Simulation summary

- 2H-CuInO2 (P63/mmc), +3% uniaxial strain along [0001]: PET-OMAD-S (machine-learned potential) atomic volume 13.7 Å^3/atom; vs observed: unstrained CuInO2 (R-3m): volume = 13.60 Å³/atom (diffraction)